Calculations on Co6YGe6 (P6/mmm, No. 191) with PET-OMat-S (machine-learned potential) yield a mean atomic volume of 14 A^3/atom.

With GGA-PBEsol, we obtain for ordered Co2Hf0.5Zr0.5Si2 (C2/m, No. 12) a mean atomic volume of 13 A^3/atom.

With PET-OMat-S (machine-learned potential), we obtain for hexagonal InNi2 a mean atomic volume of 14 A^3/atom. As measured, it has a volume of 13.56 Å³/atom (diffraction).

With GFN1-xTB (tight binding), we obtain for ordered W0.25Mo0.75Se2 (Pmm2, No. 25) (-2.4% biaxial strain in the (010) plane) (remark: doubtful: it relaxed to a cell whose proportions differ from the given one's by over 8%) a mean atomic volume of 19 A^3/atom.

Calculations on 2H-InAs with GGA-PBE yield a mean atomic volume of 30 A^3/atom. As measured, InAs (F-43m) has a volume of 27.79 Å³/atom (diffraction).

Calculations on ordered CuIn0.5Ga0.5O2 (Pmma, No. 51) (+1.5% uniaxial strain along [001]) with SevenNet-0+D3(BJ) (machine-learned potential) yield a mean atomic volume of 13 A^3/atom.

With GFN1-xTB (tight binding), we obtain for Ge9Si (R3m) a mean atomic volume of 24 A^3/atom.

Calculations on InN (P-6m2, No. 187) with GFN1-xTB (tight binding) yield a mean atomic volume of 15 A^3/atom. Experimentally, InN (P63mc) has a volume of 15.39 Å³/atom (diffraction).